Simulation summary

zinc-blende AlAs (F-43m)
functional: PET-MAD-S 1.6 (machine-learned potential)
volume: 23 Å³/atom
experiment: volume = 22.67 Å³/atom (diffraction)

PtFe (Amm2)
functional: OFR2
volume: 14 Å³/atom
experiment: PtFe (P4/mmm): volume = 13.70 Å³/atom (diffraction)

BiCu2Ca2As (P-6m2)
functional: HISS
volume: 23 Å³/atom

Pd2HfSr (P4/mmm)
functional: GGA-PBEsol
volume: 21 Å³/atom